[HSE06] GeSi8C [R3m], at 16 GPa: calculated band gap Eg = 0.00 eV
[r2SCAN] InAlB2P4 [Pmm2], at 10 GPa: calculated band gap Eg = 0.36 eV
[r2SCAN] Co2PdY3 [P4/mmm]: calculated band gap Eg = 0.00 eV
[HISS] Ru2Ga3 [I4/mmm], +1.5% uniaxial strain along [100]: calculated band gap Eg = 0.00 eV
[WC] La2O3Y [P-3m1], +2.4% biaxial strain in the (0001) plane, other dimensions held: calculated band gap Eg = 0.00 eV
[HSE12+SOC] Bi4O7 [P-1]: calculated band gap Eg = 2.46 eV; vs lab value: band gap 1.82 eV (powder, UV-vis diffuse reflectance)
[PBEsol+DMFT] ruthenium diselenide [C2/m]: calculated band gap Eg = 0.27 eV; vs lab value: RuSe2 (Pa-3): optical gap 1.0 eV (300 K, direct)
[HSE06] AgGa4InS4Se4 [P-42m]: calculated band gap Eg = 1.32 eV
[rev-vdW-DF2] Al4Pb4Sc3Y [Cm], on the lattice of YSc3Al4Ge4: calculated band gap Eg = 0.00 eV
[HSE06] PZn7 [Fm-3m]: calculated band gap Eg = 0.00 eV
[evGW@r2SCAN] ordered AlP0.5Sb0.5 [Cm]: calculated band gap Eg = 1.70 eV
[PBEsol] Ca2CuGaRh [Imm2], at 2 GPa: calculated band gap Eg = 0.00 eV
[GW (G₀W₀@r2SCAN)] AlInO6SnSr [R3]: calculated band gap Eg = 4.06 eV
[r2SCAN+D4] ordered Cd0.4Zn0.6S0.4Se0.6 [R3m], +2% biaxial strain in the (11-20) plane: calculated band gap Eg = 1.04 eV
[HSE06] AuSe2Y [C2/m]: calculated band gap Eg = 2.48 eV
[AK13] MgZn2In2Se6 [P1], +1% biaxial strain in the (100) plane: calculated band gap Eg = 2.14 eV
[DD-RSH-CAM] ordered Mg0.25Zn0.25Cd0.5Te0.5Se0.5 [Cm]: calculated band gap Eg = 2.13 eV
[HSE06] lutetium(III) sulfide [Fddd]: calculated band gap Eg = 2.47 eV; vs lab value: Lu2S3 (R-3c): band gap 3.2 eV
[HSE06] ordered RbKSe0.25S0.75 [Pm]: calculated band gap Eg = 3.10 eV
[HSE06] Ti3Pt [Pm-3n]: calculated band gap Eg = 0.00 eV; vs lab value: band gap 0 eV (a metal, no gap)
[DD-RSH-CAM] Al3AsP2 [P-4m2], at 3 GPa: calculated band gap Eg = 2.14 eV
[HISS] AuNi2Zn [I-4m2]: calculated band gap Eg = 0.00 eV
[PBEsol] ordered Sn0.25Ge0.125Si0.625 [P-42m], +4.5% uniaxial strain along [110]: calculated band gap Eg = 0.00 eV
[HISS] β-PbO [Pbcm]: calculated band gap Eg = 3.31 eV; vs lab value: band gap 2.7 eV (orthorhombic, indirect)
[HSE06] ZrRh2Zn [Fm-3m]: calculated band gap Eg = 0.00 eV
[revPBE0] ordered Zn0.25Cd0.75S0.25Se0.25Te0.5 [Cm]: calculated band gap Eg = 2.09 eV
[SCAN+rVV10] CsClF6 [R-3m], +2% uniaxial strain along [11-20], other dimensions held: calculated band gap Eg = 3.45 eV
[rSCAN] InRbS4Y2 [P-6m2]: calculated band gap Eg = 1.98 eV
[evGW0@r2SCAN] Na2ScO6Cl [R-3]: calculated band gap Eg = 4.17 eV
[OFR2] CoPt [Pmma] (remark: not the ground state): calculated band gap Eg = 0.00 eV; vs lab value: CoPt (phase not stated): band gap 0 eV (metallic, no gap)
[HSE06] Ga5InSb7Sc [R3m], on the lattice of InGa5AlSb7: calculated band gap Eg = 0.76 eV
[HSE06] alpha-germanium(IV) nitride, +3.6% biaxial strain in the (11-20) plane, other dimensions held: calculated band gap Eg = 3.05 eV